Simulation summary

monoclinic CoSO₄·H₂O (C2/c) was studied in r2SCAN+U, where its heat of formation equals -1.4 eV atom⁻¹. Experimentally, it has a formation enthalpy of -1199 kJ/mol for CoH2SO5 (298.15 K, compiled experimental value).

orthorhombic VFeB₃ (Cmcm) was studied in r2SCAN meta-GGA, where its heat of formation equals -0.6 eV atom⁻¹.

Within r2SCAN+U+rVV10, trigonal CoRu₂O₆ (P3̄1m) is found to have a crystal density of 6.27 g/cm^3 and a decomposition energy (negative if stable) of 57 meV atom⁻¹.

cubic MgCoRh₂ (Fm3̄m) was studied in GGA-PBE, where its net magnetic moment μ equals 0.9 μB per atom.

monoclinic Li₂FeGaO₄ (Pc) was studied in r2SCAN+U, where its theoretical Eg equals 3.5 eV.

LaYCI2 (R3m) was studied in BEEF-vdW, where its volume per atom equals 31 Å^3/atom.

monoclinic Zn₂Si₂BN₅ (P2₁) was studied in r2SCAN meta-GGA, where its volume per atom equals 9 Å^3/atom.

Within r2SCAN meta-GGA, monoclinic NaAsSe₂ (C2/c) is found to have a heat of formation of -0.6 eV atom⁻¹.

tetragonal NbNiOs₂ (P4/mmm) was studied in r2SCAN meta-GGA, where its theoretical Eg equals 0.0 eV.

matlockite-type PbBrF was studied in r2SCAN+rVV10, where its volume per atom equals 22 Å^3/atom. As measured, it has a volume of 22.10 Å³/atom (diffraction).

Within r2SCAN+U+rVV10, CsVF3 (P63/mmc) is found to have a largest site-resolved magnetic moment of 2.20 μ_B, a μ0M of 0.00 T and an energetic preference for ferromagnetism over the lowest-lying alternative ordering of -137 meV per magnetic atom.

Within r2SCAN+rVV10, cubic perovskite RbPbF3 (Pm-3m) is found to have a volume per atom of 22 Å^3/atom.